Within PBEsol, Pb3Hg5S6Se2 in P3m1 is found to have a calculated band gap of 0.0 eV.
post-perovskite magnesium metagermanate in Cmcm, no. 63 (+2% biaxial strain in (010), no Poisson relaxation) was studied in HSE06, where its calculated band gap equals 4.3 eV. In the lab, unstrained MgGeO3 (Pbca) shows an optical gap of 5.68 eV (polycrystal, 295 K, diffuse reflectance).
trigonal BaPbBO$_{3}$Br in P3, no. 143 was studied in r2SCAN-L, where its calculated band gap equals 4.1 eV.
orthorhombic BaCaMo$_{4}$O$_{8}$ in Amm2, no. 38 (+1.2% uniaxial deformation along [001]) was studied in HISS+SOC, where its calculated band gap equals 0.0 eV.
orthorhombic selenium dioxide (SeO$_{2}$) in Fdd2, no. 43 was studied in HSE06, where its calculated band gap equals 3.8 eV.
Within DD-RSH-CAM, trigonal MgZn$_{5}$O$_{6}$ in P31m, no. 157 is found to have a calculated band gap of 4.6 eV.
Pt4Si3Ge5 in P-43m was studied in TPSS, where its calculated band gap equals 0.0 eV.
monoclinic sodium nickel oxide (NaNiO$_{2}$) in P2$_{1}$/c, no. 14 was studied in GAM, where its calculated band gap equals 0.0 eV.
trigonal TaPd$_{2}$P$_{2}$ in P$\bar{3}$m1, no. 164 (at the lattice parameters of ZrPd$_{2}$P$_{2}$) was studied in HSE06, where its calculated band gap equals 0.0 eV.
rhombohedral Na$_{2}$PbCdCl$_{6}$ in R3, no. 146 (+1% uniaxial deformation along [1$\bar{1}$00]) was studied in HSE06, where its calculated band gap equals 4.6 eV.
Within HSE06, monoclinic Mg$_{3}$ZnCd$_{2}$Cl$_{6}$ in C2/m, no. 12 (remark: doubtful) is found to have a calculated band gap of 0.5 eV.
monoclinic In$_{4}$TeS$_{3}$ in Pm, no. 6 was studied in r2SCAN, where its calculated band gap equals 1.4 eV.
Within HSE06, tetragonal TiRhAl$_{2}$ in P4/mmm, no. 123 is found to have a calculated band gap of 0.0 eV.
rhombohedral Rb$_{2}$ScInBr$_{6}$ in R$\bar{3}$, no. 148 was studied in HSEsol+SOC, where its calculated band gap equals 3.3 eV.
InAl3P2Sb2 in Amm2 was studied in r2SCAN, where its calculated band gap equals 0.6 eV.
Within MS1, hexagonal PdAgN$_{2}$ in P6$_{3}$/mmc, no. 194 is found to have a calculated band gap of 0.0 eV.
LuSc5N6 in P-3m1 was studied in HSE06, where its calculated band gap equals 0.9 eV.
Within HSE06, trigonal HfRu$_{4}$VN$_{6}$ in P3m1, no. 156 is found to have a calculated band gap of 0.0 eV.
trigonal ScYN$_{2}$ in P$\bar{3}$m1, no. 164 was studied in PBEsol0, where its calculated band gap equals 1.5 eV.
Within SCAN, beta-magnesium silver antimonide (+2.25% biaxial strain in (100), no Poisson relaxation) is found to have a calculated band gap of 0.0 eV. In the lab, unstrained MgAgSb (I-4c2) shows a band gap of 0.16 eV (estimate from experiment).
Within PBEsol+D3(BJ), tetragonal CaSn$_{2}$Sb in P4/mmm, no. 123 is found to have a calculated band gap of 0.0 eV.
rhombohedral Ba$_{2}$CuAg in R3m, no. 160 was studied in HSE06, where its calculated band gap equals 0.0 eV.
Within HSE06, Cu₂Al₂SeSTe₂ in C2, no. 5 (+3% uniaxial strain along [010]) is found to have a calculated band gap of 1.8 eV.
trigonal ZrMo$_{2}$Se$_{8}$ in P$\bar{3}$m1, no. 164 was studied in HSE06+D3(BJ), where its calculated band gap equals 0.5 eV.